First-principles data

Formula; Symmetry; System; lab value; Method; Remark; Result
antifluorite Li2Se; -; -; -; DFT-PBE; -; "G_Hill 26.40 GPa; VRH Young's modulus 62.82 GPa; c11 66.62 GPa; c12 17.34 GPa; c44 27.64 GPa; Γ-point frequency of the computational cell's topmost phonon branch 452.2 cm-1"
NaCl-type SrS; -; -; -; DFT (LDA); -; m_e* 0.39 mₑ
tetragonal yttrium scandium indium nitride YScIn2N4; I-4m2; -; -; PET-OMat-S (machine-learned potential); -; lowest ω_opt(Γ) (< 0 if imaginary) 128.7 cm-1
delafossite AgInO2; R-3m; +1.2% biaxial strain in the (0001) plane; unstrained AgInO2 (3-layer polytype, R-3m): a = 3.276, c = 18.875 Å (powder X-ray diffraction); DFT-PBEsol; -; "cell length a 3.325 Å; unit cell dimension c 18.69 Å; calculated density 7.091 g/cm^3; average nearest-neighbor distance ⟨d_NN⟩ 2.091 Å; shortest Ag–X distance (X in the first shell) 2.058 Å; longest center-to-vertex distance in the Ag coordination polyhedron 2.058 Å"
trigonal indium aluminum nitride InAl2N3; P3m1; -; -; DFT-PBEsol; doubtful; direction-averaged hole mass m_h (harmonic mean) 0.536 mₑ
rhombohedral S1 Te1 Zn2; R3m; biaxially strained by +0.75% in the (0001) plane; -; Stillinger-Weber (force field); -; "strain-induced change in total energy 1.681 meV atom⁻¹; average of the two in-plane principal stresses (tension taken as positive) 1.450 GPa"
tetragonal indium aluminum arsenide InAl2As3; I-4m2; constrained to the InAl2Sb3 lattice; -; B3LYP; -; calculated E_gap 0.46 eV
tetragonal Na2Zn intermetallic; I4/mcm; -; -; DFT-PBEsol; doubtful; bulk resistivity at room temperature 8.8 uOhm cm
rhombohedral magnesium lead selenide MgPbSe2; R-3m; -; -; DFT-PBEsol; -; calculated E_gap 0.65 eV
B2 NiGa; Pm-3m; -; -; MACE-MPA-0 (machine-learned potential); -; compression modulus 154 GPa
tetragonal zirconium titanium nitride ZrTi3N4; P4/mmm; -; -; DFT-PBEsol; -; bulk resistivity at room temperature 20.9 uOhm cm
NiAs-type SnCu; -; -; -; DFT-PBEsol; -; "phonon-limited in-plane resistivity ρ_ab at 300 K 5.019 uOhm cm; phonon-limited resistivity along the c axis at 300 K 6.710 uOhm cm; e-ph coupling constant 0.322; electronic mean free path at T = 300 K 16.98 nm"